DFT results

crystal & space group & system & functional & remark & volume [Å3/atom] & experiment \\
\hline
Ta$_{3}$NbW$_{4}$ & Cmmm & - & r2SCAN+D3(BJ)-ATM & - & 16.7 & - \\
CdSnSe2 & P4/mmm & - & vdW-DF2 & - & 28.8 & - \\
InGaAl₄P₆ & P3m1, No. 156 & -2% biaxial strain in the (0001) plane & GFN1-xTB (tight binding) & - & 21.7 & - \\
TiPdSn & P6$_{3}$/mmc & - & MACE-MPA-0 (machine-learned potential) & - & 17.5 & - \\
InGa5N5Sb & P3m1 & - & r²SCAN & - & 14.9 & - \\
TaRu & P4/nmm & - & PET-OMAD-S (machine-learned potential) & - & 15.7 & TaRu (P4/mmm): volume 15.96 Å³/atom (diffraction) \\
TiMo2 & Cmme & - & GGA-PBEsol & - & 15.6 & - \\
WMoAl2 & Pm & - & r²SCAN & - & 15.1 & - \\
NiPt & R-3m & - & GGA-PBEsol & - & 13.1 & - \\
AlNiCu$_{4}$ & P4/mmm & - & GGA-PBEsol & doubtful: it relaxed to a cell whose proportions differ from the given one's by over 8% & 11.6 & - \\
In$_{2}$AlGaN$_{3}$As & Cm & - & PET-OMat-S (machine-learned potential) & - & 16.3 & - \\
LaSi$_{2}$NbO$_{8}$ & I$\bar{4}$ & - & r2SCAN+rVV10 & - & 10.6 & - \\